At the r2SCAN level, half-Heusler RhHfSb shows a calculated band gap of 1.24 eV.
According to HSE06, PaScTl₂Te₄ (P2/m, monoclinic) has a calculated gap of one spin of 0.99 eV.
According to r2SCAN, ordered Hf₀.₅Zr₀.₅Pd (P4/mmm, tetragonal) has a states at Fermi level with spin-orbit coupling of 0.94 per eV per atom.
At the r2SCAN level, CdHgCsF₆ (C2/m, monoclinic) shows a mean Bader basin volume (Cs) of 38.1 Å³, a mean Bader basin volume (Hg) of 16.6 Å³, a mean Bader basin volume (Cd) of 14.7 Å³ and a mean Bader basin volume (F) of 15.8 Å³.
At the r2SCAN level, RhMnLaGe₂ (I-4m2, tetragonal) shows a calculated band gap of 0.00 eV.
According to r2SCAN+rVV10, RbPSe6 (Pca21) has an energy above hull of 0.0 meV/atom, a cohesive energy of 2.99 eV/atom and a density of 4.25 g/cm³.
According to r2SCAN+rVV10, C₁₀H₂₀Cl₂N₄Pd (P2₁/c, monoclinic) has a formation energy of -0.20 eV/atom.
At the r2SCAN+U level, MnMg₃O₄ (Pm-3m, cubic) shows a field gradient Vzz (Mg) of -0.034 ×10²¹ V/m², a field gradient's asymmetry (Mg) of 0.00, a quadrupole coupling size (Mg) of 0.163 MHz, a highest NQR line (Mg) of 0.049 MHz and a field gradient Vzz (Mn) of 0.00 ×10²¹ V/m².
At the r2SCAN level, AuMg₃ (P-3c1, trigonal) shows a states at Fermi level with spin-orbit coupling of 0.27 per eV per atom.
At the r2SCAN level, Na3Sr2F7 (I4/mmm) shows an energy above hull of 349 meV/atom, a cohesive energy of 4.33 eV/atom and a density of 2.66 g/cm³.
According to r2SCAN+rVV10, Ag2PbAuCl6 (P-1) has a band centre from the valence band top (filled shells, Au 5d) of -3.42 eV, an electrons per atom (filled shells, Cl 3p) of 5.5 and a band centre from the valence band top (filled shells, Cl 3p) of -3.04 eV.
At the r2SCAN level, ordered Rb₀.₅K₁.₅O₃ (R-3c, rhombohedral) shows a states at the Fermi level of 0.91 per eV per atom.
At the r2SCAN level, Zn₂NbHf₂ (C2/m, monoclinic) shows an interband ε2 (3 eV) of 16 and an interband ε2 (5 eV) of 9.3.
At the r2SCAN level, GaPd₆As (P4/mmm, tetragonal) shows a mean Bader basin volume (Pd) of 15.3 Å³, a mean Bader basin volume (Ga) of 12.1 Å³ and a mean Bader basin volume (As) of 15.1 Å³.
At the r2SCAN level, monazite-type VPrO₄ shows an electron mass (at 4° from the normal to the ab plane) of 3.5 m_e, an electron mass (along b) of 4.2 m_e and an electron mass (at 4° from a) of 13 m_e.
At the r2SCAN level, Ag₅Y₄Sr (P4/mmm, tetragonal) shows a shear modulus of 25.7 GPa, a Young's modulus of 67.5 GPa, a Poisson ratio of 0.31, a density of 6.57 g/cm³, a hydrostatic bulk modulus of 60.8 GPa and a universal anisotropy index of 0.09.
According to r2SCAN, Y2AlSe (Cmcm) has a plasma frequency of 2.97 eV, a rms Fermi velocity of 4.43 ×10⁵ m/s, a resistivity times mean free path of 25.8 ×10⁻¹⁶ Ω m², a lowest plasma frequency of 2.30 eV, a highest plasma frequency of 3.75 eV and a resistivity times mean free path along best axis of 16.5 ×10⁻¹⁶ Ω m².
According to r2SCAN, NbInCoS₃ (P2₁/m, monoclinic) has an electrons per atom (filled shells, S 3p) of 4.5 and a band centre from the Fermi level (filled shells, S 3p) of -4.28 eV.
At the r2SCAN+rVV10 level, CrBi₂Na₃Se₆ (C2/m, monoclinic) shows a magnetic moment of 0.25 μB/atom.
According to r2SCAN shifted to the HSE06 gap, kesterite-type ZnCu₂GeS₄ has a refractive index at long wavelengths of 2.68, an electronic permittivity of 7.19, a refractive index at 589 nm of 3.08, a birefringence at long wavelengths of 0.015, a birefringence at 589 nm of 0.064 and an onset of direct absorption at 1 per μm of 1.99 eV. In experiments on ZnCu2GeS4 (I-4), the refractive index is 2.65 (at 886 nm, variable-angle spectroscopic ellipsometry). In experiments on ZnCu2GeS4 (phase not stated), the electronic permittivity is 6.3 (Sellmeier extrapolation to infinite wavelength, spectroscopic ellipsometry).
At the r2SCAN level, SnZn₃Rh₄ (P4/mmm, tetragonal) shows a plasma frequency of 5.57 eV, a rms Fermi velocity of 7.43 ×10⁵ m/s, a resistivity times mean free path of 12.7 ×10⁻¹⁶ Ω m², a lowest plasma frequency of 5.26 eV, a highest plasma frequency of 5.71 eV and a resistivity times mean free path along best axis of 12.3 ×10⁻¹⁶ Ω m².
According to r2SCAN, BiPd₁₅Mg₄ (P4/mmm, tetragonal) has a plasma frequency of 3.86 eV, a rms Fermi velocity of 3.42 ×10⁵ m/s, a resistivity times mean free path of 14.6 ×10⁻¹⁶ Ω m², a lowest plasma frequency of 3.48 eV, a highest plasma frequency of 4.03 eV and a resistivity times mean free path along best axis of 13.1 ×10⁻¹⁶ Ω m².
At the r2SCAN level, Cu₅SrP₂ (Immm, orthorhombic) shows a shear modulus of 49.3 GPa, a Young's modulus of 128 GPa, a Poisson ratio of 0.30, a density of 6.48 g/cm³, a hydrostatic bulk modulus of 105 GPa and a universal anisotropy index of 1.0.
According to r2SCAN+rVV10, WMoTeSeS2 (P3m1) has an interband ε2 (0.5 eV) of 0.01, an interband ε2 (0.75 eV) of 0.02, an interband ε2 (1 eV) of 0.37, an interband ε2 (1.25 eV) of 4.1, an interband ε2 (1.5 eV) of 4.9 and an interband ε2 (2 eV) of 8.2.